Compound; Symmetry; System; expt.; Functional; Remark; Result
VCl3; R-3; -; VCl3 (R-3): band gap 2.08 eV (film, 1 layer, 4.3 K, scanning tunnelling spectroscopy); rev-vdW-DF2; -; calculated bandgap energy 0.0 eV
TiSi; Cmmm; -1.5% (001) biaxial strain; -; PET-OMAD-S (machine-learned potential); -; "E(ε) − E(0) 5.011 meV per atom; average in-plane stress (tensile positive) -3.827 GPa"
ordered CdS0.125Se0.875; Pm; +1.5% [100]/[010] shear strain; -; DFT-LDA; -; "reciprocal of the direction-averaged inverse hole effective mass 0.173 mₑ; E(ε) − E(0) 0.281 meV per atom; shear stress component 0.219 GPa"
HfTiS2Se2; -; sheet, +1% uniaxial strain along a shortest lattice vector; -; DFT (PBE); -; calculated bandgap energy 0.2 eV
zinc-blende SnC; F-43m; -; -; DFT-LDA; -; calculated smallest direct gap 0.817 eV
CdCo3O4; Pm-3m; -; -; PET-OMat-S (machine-learned potential); not the ground state; V/N 11 Å³ per atom
LaScPb; I4/mmm; -; -; DFT (PBEsol); -; compression modulus 57 GPa
ordered Zr0.5Ti0.5Si; Pmc2_1; -; -; PET-OMat-S (machine-learned potential); -; V/N 16 Å³ per atom
ordered AlP0.25As0.75; Amm2; -1.6% (001) biaxial strain; -; GFN1-xTB (tight binding); -; V/N 21 Å³ per atom
BiSb3Se2Te4; -; two-dimensional crystal, +0.5% in-plane biaxial strain; -; HSE06@PBE; -; calculated smallest direct gap 1.327 eV
Al2Te3; R3; -; Al2Te3 (wurtzite, P63mc): optical gap 2.2 eV (300 K); GW (G0W0 from PBE); -; calculated smallest direct gap 1.706 eV
Fe4B3; C2/c; -; -; DFT (PBEsol); -; V/N 8 Å³ per atom